DFT results

Crystal, Symmetry, Case, Theory, Remark, Result, experimental value
alpha-SrSiO3, C2/c, -, r²SCAN+rVV10, -, V/N 15 A^3/atom, "volume 14.87 Å³/atom (293 K, diffraction)"
Ba1 O12 Ti6, "R-3, no. 148", -, r²SCAN, -, E_form -3.3 eV atom⁻¹, -
Cu3 Ir8 Li4 Sb4 Sc3 Sn6 Zr7, "Cm, no. 8", (001)-oriented surface, r²SCAN, may be polar, surface energy 1.6 J/m², -
N3 Sc2 Ti1, "P4/nmm, no. 129", (111)-oriented surface, r²SCAN, -, surface energy 1.6 J/m², -